Computed values

2H-LiNbS2 (space group P63/mmc) | PBEsol | crystal density 4.434 g/cm³ | ⟨dNN⟩ 2.489 Å | a 3.329 Å | unit-cell edge length c 12.80 Å | average Li-site bond length (14 nearest neighbors) 2.965 Å [experiment: a = 3.331, c = 12.9 Å (diffraction)]
As5BiSe2Te7, two-dimensional crystal | BLYP | E_vac − E_CBM 4.16 eV
O3SiSn (space group Pm-3m) | PBE | lowest q = 0 optical phonon frequency ν_opt (minus sign if imaginary) -78.96 1/cm | average electronic part of the relative permittivity 6.850 | directionally averaged long-wavelength refractive index 2.617 | birefringence (ne − no) 0.000
S4TaW (space group P-3m1), +2.4% (0001) biaxial strain | PBE | calculated band gap Eg 0.00 eV
MoSnSe4 (space group P2/m) | rVV10 (remark: doubtful: it includes the strain energy of another functional's geometry) | ΔHf -0.28 eV atom⁻¹
Al2O5Sn (space group P-1), +0.8% (001) biaxial strain | PBE | energy difference ΔE with respect to the unstrained lattice 0.841 meV per atom | mean in-plane normal stress in the tension-positive convention 1.695 GPa
anatase titanium dioxide, +1.5% (100) biaxial strain | HSE06 | calculated band gap Eg 3.68 eV [experiment: unstrained TiO2 (anatase, I41/amd): band gap 3.2 eV (bulk value)]
ordered Sn0.25Si0.75O2 (space group C2), lattice fixed to that of GeSi3O8 | PBEsol (remark: doubtful) | mh* (harmonic average over directions) 3.588 m₀
NbO8TiVW (space group Cm) | PBE | density of states N(E) averaged over approximately EF ± 0.4 eV 0.412 states/eV per atom | spin polarisation near the Fermi level 29.25 % | maximum site-projected spin moment 1.509 Bohr magnetons
ordered Ge0.25Si0.75O2 (space group C2), -1% uniaxial deformation along [010] | optB88-vdW | mh* (harmonic average over directions) 2.417 m₀ | energy difference ΔE with respect to the unstrained lattice 0.233 meV per atom | uniaxial tensile stress (negative in compression) -0.470 GPa
Mo2ReS6, two-dimensional crystal | rSCAN | density of states N(E) averaged over approximately EF ± 0.2 eV 0.439 states/eV per atom
Zn2SnGeO6 (space group R3), +1.6% biaxial strain in the (10-10) plane | HSE06@PBE | calculated minimum direct band gap 2.988 eV
ordered SnS1.25Se0.75 (space group Pm), ordering with Pm symmetry, 54% of pairs unlike | HSEsol | calculated band gap Eg 1.30 eV [experiment: SnS1.25Se0.75 (alloy, P-3m1): optical gap 1.71 eV (300 K, piezoreflectance)]
FeNiB (space group Fmmm), -2% biaxial strain in the (010) plane | LDA | net magnetic moment μ 0.65 μB per atom
potassium disilicate (space group I41/a), ε_biax = +2% in the (110) plane, all other strains zero | PBEsol | me* 0.51 m₀
Au8Ca3 (space group Im-3m), under an applied pressure of 6 GPa | r²SCAN | density of states N(E) averaged over approximately EF ± 0.4 eV 0.382 states/eV per atom